Computed values

Formula, Symmetry, System, Theory, Remark, Volume [Å³ per atom], experiment
LiCu2, #191, -, MACE-MPA-0 (machine-learned potential), -, 13, -
MnFe, #123, +1.6% uniaxial strain along [001], GGA-PBE, doubtful, 11, -
Rb2MnW3O12, #166, -, PBE+U, -, 15, -
Sn2CGe, #115, -, r²SCAN, -, 22, -
trigonal Se, #154, -, PET-MAD-S 1.6 (machine-learned potential), -, 31, volume = 26.10 Å³/atom (diffraction)
MgZn2In2O6, #160, +1.6% biaxial strain in the (0001) plane, GGA-PBE, -, 14, -
CoNiSi2, P21, -2.4% uniaxial strain along [100], PET-OMAD-S (machine-learned potential), -, 11, -
Sn3Si4C5Ge2, #8, -1.6% biaxial strain in the (001) plane, SevenNet-0 (machine-learned potential), -, 16, -
BaBiO2Br, I4mm, +1% uniaxial strain along [110], GGA-PBEsol, -, 22, -
NaLaZr2O6, #44, +2.4% biaxial strain in the (001) plane, SevenNet-0 (machine-learned potential), -, 14, -
ordered Ge0.75Si0.25, #187, -, GGA-PBEsol, -, 22, -
VO2(R), -, -, CHGNet 0.3.0 (machine-learned potential), doubtful: it relaxed to a cell whose proportions differ from the given one's by over 8%, 10, volume = 9.77 Å³/atom (diffraction)
ordered Sn0.5Ge2.5N4, #82, -, PET-MAD-S 1.6 (machine-learned potential), -, 12, -
VTe2, #164, -, PET-OMat-S (machine-learned potential), -, 27, VTe2 (C2/m): volume = 24.47 Å³/atom (diffraction)
B1 NaF, -, -, GGA-PBEsol, -, 13, "volume = 12.49 Å³/atom (341 K, diffraction)"
ordered Mg0.25Zn0.75S, #156, +0.75% biaxial strain in the (0001) plane, GGA-PBE, -, 21, -